{"compound": "Ga3Al3N5As", "space_group": "Cm", "system": "-2% biaxial strain in the (010) plane", "method": "DFT (PBE)", "calculated band gap [eV]": 0.0}
{"compound": "MgCd₂Te₃", "space_group": "#156", "system": "under biaxial strain of -1% in the (0001) plane", "method": "DFT (PBEsol)", "remark": "doubtful", "mean electronic relative permittivity": 7.709}
{"compound": "Zn₂Ga₃AlO₈", "space_group": "#166", "method": "MACE-MPA-0 (machine-learned potential)", "shear modulus (Hill average) [GPa]": 77.03, "Young's modulus (Hill average) [GPa]": 200.7, "elastic constant C11 [GPa]": 293.1, "elastic constant C12 [GPa]": 121.1, "elastic constant C13 [GPa]": 98.88, "elastic constant C33 [GPa]": 303.7}
{"compound": "MnVAsP", "space_group": "#156", "method": "DFT (PBEsol)", "volume [Å³ per atom]": 14}
{"compound": "WZ InAs", "method": "GFN1-xTB (tight binding)", "lowest optical phonon at the zone centre (negative if imaginary) [cm⁻¹]": 15.28}
{"compound": "Mn₅FeSn₂", "space_group": "#38", "method": "DFT (r2SCAN)", "energy of formation [eV per atom]": 0.0}
{"compound": "HfSi3C4", "space_group": "P3m1", "method": "HSE06@PBE", "calculated band gap [eV]": 1.7}
{"compound": "CuInClBr", "space_group": "#38", "method": "rev-vdW-DF2", "remark": "doubtful", "density [g/cm³]": 4.876, "lattice constant c [Å]": 14.75}
{"compound": "AlB2-type HfB2", "space_group": "P6/mmm", "system": "+1.5% uniaxial strain along [0001]", "method": "DFT (r2SCAN)", "volume [Å³ per atom]": 10, "measured": "unstrained HfB2 (P6/mmm): volume 9.90 Å³/atom (diffraction)"}
{"compound": "AsI₃", "system": "isolated sheet, isotropic in-plane strain of +1%", "method": "PBE+D3(BJ)", "ionization potential [eV]": 6.3}
{"compound": "AuHO", "space_group": "Aem2", "system": "-1.6% biaxial strain in the (100) plane", "method": "r2SCAN+D3(BJ)", "calculated smallest direct gap [eV]": 0.598}
{"compound": "orthorhombic CaCl2", "space_group": "Pnnm", "method": "vdW-DF-C09", "calculated band gap [eV]": 5.3, "measured": "band gap 10.5 eV (single crystal, XPS and quantum yield)"}
{"compound": "hexagonal TaB₂", "method": "WC", "volume [Å³ per atom]": 9, "measured": "volume 8.98 Å³/atom (diffraction)"}
{"compound": "Ba₃Y₂S₆", "space_group": "#139", "system": "shear strain of +1.12% between the [100] and [001] directions", "method": "DFT (PBEsol)", "mean distance to the nearest neighbour [Å]": 2.707, "shortest distance from S to its first shell of neighbours [Å]": 2.506, "longest distance from S to its first shell of neighbours [Å]": 2.614}
{"compound": "FePS₃", "space_group": "#12", "system": "under biaxial strain of +0.75% in the (001) plane", "method": "HSEsol", "largest spin moment on one atom [μB]": 3.561, "measured": "unstrained FePS3 (monoclinic layered, C2/m): ordered moment 4.52 μB (single crystal, for Fe, 2 K, single-crystal neutron diffraction)"}
{"compound": "Cu2GaAlSe4", "space_group": "I-4", "system": "-1.5% uniaxial strain along [100]", "method": "DFT (PBEsol)", "lattice constant c [Å]": 11.12, "density [g/cm³]": 5.246, "mean distance to the nearest neighbour [Å]": 2.394, "shortest distance from Cu to its first shell of neighbours [Å]": 2.385, "longest distance from Cu to its first shell of neighbours [Å]": 2.387, "mean transverse strain [%]": 0.570}
{"compound": "YAl₄N₅", "space_group": "#71", "method": "PET-OMAD-S (machine-learned potential)", "remark": "without LO-TO splitting", "top optical phonon [cm⁻¹]": 785}
{"compound": "Ga4Te2SeS", "space_group": "P3m1", "method": "PET-MAD-S 1.6+D3(BJ) (machine-learned potential)", "bulk modulus [GPa]": 30}
{"compound": "Mn₂SeTe", "space_group": "#10", "system": "uniaxial strain ε = +1.5% along [001]", "method": "PBEsol+U", "calculated band gap [eV]": 0.4, "measured": "Mn2SeTe (alloy, P63mc): band gap 2.7 eV (film, UV-visible optical transmission)"}
{"compound": "wurtzite GaN", "space_group": "P63mc", "system": "at 16 GPa", "method": "PET-MAD-S 1.6 (machine-learned potential)", "volume [Å³ per atom]": 11, "measured": "GaN (P63mc) at ambient pressure: volume 11.52 Å³/atom (diffraction)"}
{"compound": "MgHg3Zn2S6", "space_group": "P3m1", "method": "DFT (PBE)", "energy of formation [eV per atom]": -0.5}
{"compound": "NbTa", "space_group": "Pm-3m", "method": "rSCAN", "energy of formation [eV per atom]": 0.0}
{"compound": "NbMoO₅", "space_group": "#38", "method": "DFT (PBE)", "net moment [μB per atom]": 0.1}
{"compound": "In₂Al₂GaSb₅", "space_group": "#5", "method": "DFT (LDA)", "calculated smallest direct gap [eV]": 0.338}